IrSbP (P21/c) by HSE => theoretical band gap 1.45 eV
MoTiCN (R-3m) by N12 => theoretical band gap 0.00 eV
Ba2V3O9 (P21), +0.75% uniaxial strain along [001] by HSEsol => theoretical band gap 2.66 eV
Si4GeC3 (Cm) by HSE => theoretical band gap 0.00 eV
BiAs3S6 (Pmc21) by vdW-DF-cx => theoretical band gap 0.95 eV
CuV2S4 (Imm2), at p = 5 GPa by WC => theoretical band gap 0.00 eV [expt.: CuV2S4 (spinel, Fd-3m) at ambient pressure: band gap 0 eV (a metal, no gap)]
HgTi2Cl4 (C2/m), at p = 0.5 GPa by HISS+SOC => theoretical band gap 0.50 eV
ordered Ba0.75Ca0.25Se (Cmmm) by r²SCAN => theoretical band gap 2.31 eV
SbBPAs (Pmm2) by LAK => theoretical band gap 0.00 eV
Rb2TeBr6 (I4/m) by DD-RSH-CAM+SOC => theoretical band gap 3.45 eV [expt.: Rb2TeBr6 (Fm-3m): band gap 2.19 eV (experimental optical value tabulated in a review)]
TaLaO4 (C2/m), at the lattice parameters of LuTaO4 by HSE => theoretical band gap 5.25 eV
La2OTe2 (Ibam) by evGW0@r²SCAN => theoretical band gap 1.00 eV
MoLaN3 (Pmc21) by HSE => theoretical band gap 1.53 eV
AlMg2NO2 (Cmc21) by LDA => theoretical band gap 2.84 eV
Sc2SeTe2 (R-3m) by r²SCAN+rVV10 => theoretical band gap 0.44 eV
NiNbSi (P63mc) by HSE => theoretical band gap 0.00 eV
In4GaPAs4 (Imm2), -1.6% uniaxial strain along [010] by HISS => theoretical band gap 1.06 eV
In2ScYN4 (I-4m2), +4.5% (001) biaxial strain by B1WC => theoretical band gap 2.21 eV
PbZnAg2Te4 (I-42m) by WC => theoretical band gap 0.00 eV
orthorhombic CrB by PBEsol+SOC => theoretical band gap 0.00 eV [expt.: band gap 0 eV (orthorhombic, Bf type, metallic, no gap)]
beta-cristobalite-type GeO2 (I-42d), +2% (001) biaxial strain by GGA-PBEsol => theoretical band gap 3.61 eV [expt.: unstrained GeO2 (rutile, P42/mnm): band gap 4.68 eV (10 K, optical absorption)]
MoV5 (P-3m1), +1.2% (0001) biaxial strain by r²SCAN+D3(BJ)-ATM => theoretical band gap 0.00 eV
BN (Fmm2) by GFN1-xTB (tight binding) => theoretical band gap 3.79 eV [expt.: BN (hexagonal, P63/mmc): band gap 6.0 eV (direct)]
TaHfCSb (P63mc), at the lattice parameters of HfZrCSb by HISS+SOC => theoretical band gap 0.00 eV